Calculated properties

formula	symmetry	case	method	remark	ionization potential [eV]	measured
Al₄P₃As	R3m, #160	(112̄0) surface, film 3.9 angstroms in thickness	PBE+D3(BJ)	-	5.93	-
HgZnS2	P3m1	(11-20) surface, 7.9 Å film	HSE06@PBE	-	6.59	-
Bi₂Sb₂Se₃Te₃	C2/m, #12	two-dimensional crystal, thickness of 2 layers	PBEsol+D3	-	5.06	-
Ag2CeYSe4	C2/m	(100) surface, 18.5 Å film	GGA-PBEsol	-	3.81	-
tetragonal scheelite bismuth orthovanadate	I4₁/a, #88	(001) surface, film 8.7 angstroms in thickness	LDA+U	-	7.19	-
MoSeTe	P6₃mc, #186	two-dimensional crystal, 1L nanosheet	DFT-LDA	doubtful	5.78	-
HgCdSeTe	R3m, #160	(112̄0) surface, film 4.5 angstroms in thickness	rev-vdW-DF2	-	5.36	-
ferroelectric LN	R3c, #161	(112̄0) surface, film 7.8 angstroms in thickness	GGA-PBE	-	7.17	-
HfZrO₄ (hafnium zirconate)	Cmmm, #65	(010) surface, film 10.4 angstroms in thickness	GGA-PBE	-	6.89	-
ZrSiO₄ (zirconium orthosilicate)	I4₁/amd, #141	(110) surface, film 9.4 angstroms in thickness	GGA-PBEsol	-	7.84	-
rhombohedral indium sesquioxide	-	(0001) surface, film 4.9 angstroms in thickness	HSE06@PBE	-	6.77	In2O3 (Ia-3): ionisation energy = 8.15 eV
In₅As₃Sb₂	I4̄m2, #119	(100) surface, film 6.7 angstroms in thickness	r2SCAN meta-GGA	-	4.79	-
AlGa₂In₂As₅	Imm2, #44	(100) surface, film 6.2 angstroms in thickness	GGA-PBE	-	4.76	-
Zn₃CdMgSe₅	R3m, #160	(112̄0) surface, film 6.1 angstroms in thickness	GGA-PBEsol	-	5.81	-
Al₃N₂As	Imm2, #44	(100) surface, film 6.6 angstroms in thickness	PBE+D3(BJ)	-	5.21	-
HfTiO₄ (hafnium titanate)	C2/m, #12	(001) surface, film 21.6 angstroms in thickness	GGA-PBEsol	-	6.23	-
Ge₂STe	Cm, #8	(010) surface, film 6.1 angstroms in thickness	GGA-PBE	-	5.03	-
CdTe (cadmium(II) telluride)	-	(110) surface, film 16.1 angstroms in thickness	GGA-PBE	-	5.20	ionisation energy = 5.78 eV ((110) face)
SnPb₃O₄	Pm, #6	two-dimensional crystal, thickness of 2 layers	HSE06@PBE	doubtful	5.67	-
xenotime yttrium orthophosphate	I4₁/amd, #141	(110) surface, film 12.2 angstroms in thickness	r2SCAN meta-GGA	-	7.67	-
germanium-IV	-	(110) surface, 9.8 Å layer with hydrogen surface passivation	GGA-PBEsol	-	4.17	-
SiC (carborundum)	Pmma, #51	(100) surface, film 9.0 angstroms in thickness	PBEsol+D3	-	4.34	SiC (phase not stated): ionisation energy = 6.5 eV (approximate value)
hübnerite (manganese(II) tungstate)	-	(001) surface, film 10.0 angstroms in thickness	HSE06 hybrid DFT	-	6.69	-
B-tantalum(V) oxide	-	(001) surface, film 8.0 angstroms in thickness	HSE06@PBE	-	9.49	-